Computed values

crystal	space group	system	theory	remark	result	expt.
Fe<sub>2</sub>CoNi(110) slab	P4/mmm, #123	4.1 Å thick layer	DFT (PBEsol)	-	electronic DOS in a window of about ±0.2 eV centered on the Fermi energy 0.739 states/eV per atom; spin polarization near the Fermi level -60.67 %; highest spin moment of any atom 2.881 μ_B	-
h-TiAl<sub>2</sub>	-	neutral point defect O<sub>i</sub>, 36-atom supercell	SCAN	-	electronic DOS in a window of about ±0.4 eV centered on the Fermi energy 0.446 states/eV per atom	-
Na3TaS4	P-43m	neutral Ta vacancy, 32-atom cell, from the pure elements	DFT-LDA	doubtful: it includes the strain energy of another functional's geometry	ΔE<sub>f</sub> 9.55 eV	-
Mg<sub>3</sub>Se<sub>2</sub>S(010) slab	Cmc2<sub>1</sub>, #36	3.6 Å thick layer	DFT (PBEsol)	-	electron affinity χ 2.99 eV	-
SiC (silicon carbide)	P3m1, #156	neutral point defect V<sub>Si</sub> (site 1 of 3), 24-atom supercell	DFT (PBEsol)	doubtful	calculated max. energy gap near E<sub>F</sub> 0.291 eV	undoped SiC (6H, P63mc): band gap = 2.86 eV (300 K)
Al4AsSb3	R3m	(11-20) surface, 8.5 Å film	PBE+D3(BJ)	-	calculated lowest direct bandgap 1.220 eV	-
BN (boron nitride)	P-6m2, #187	freestanding sheet, thickness 1 layer	DFT (r2SCAN)	-	average electron effective mass 0.94 m_e	-
Al2PAs	P3m1	(11-20) surface, 7.8 Å film	HSE06@PBE	-	calculated lowest direct bandgap 2.486 eV	-
CaSiGe(11-20) slab	R3m, #160	7.8 Å thick layer	DFT (r2SCAN)	-	electronic DOS in a window of about ±0.2 eV centered on the Fermi energy 0.367 states/eV per atom	-
InP (indium phosphide)	P4/nmm, #129	-	PBE+D3	-	average v<sub>F</sub> 3.842 10⁵ m/s	-
AlN (aluminum nitride)	-	(11-20) facet, 6.3 Å thick layer	PBE+D3	-	calculated bandgap 2.84 eV	bulk AlN (P63mc): band gap = 6.02 eV
InGaSSe	P3m1, #156	freestanding sheet, thickness 1 layer	PBE+D3(BJ)	-	calculated bandgap 1.30 eV	-
Ag<sub>5</sub>O<sub>6</sub>I	R-3c, #167	neutral point defect I<sub>Ag</sub> (6-fold site), 24-site supercell, all Δμ = 0 relative to the elemental phases	DFT (PBEsol)	-	ΔE<sub>f</sub> 0.38 eV	-
In<sub>2</sub>GaSb<sub>3</sub>	P3m1, #156	neutral point defect In<sub>Sb</sub> (next to 4 In), 24-atom supercell	DFT (PBE)	-	electronic DOS in a window of about ±0.4 eV centered on the Fermi energy 0.202 states/eV per atom	-
MoN (molybdenum mononitride)	I4/mmm, #139	(110) facet, 4.0 Å thick layer	DFT (PBEsol)	-	calculated bandgap 0.00 eV	bulk MoN (P63mc): band gap = 0 eV (a metal, no gap)
TiAu<sub>4</sub>	I4/m, #87	-	r²SCAN+rVV10	-	electronic DOS in a window of about ±0.2 eV centered on the Fermi energy 0.650 states/eV per atom	-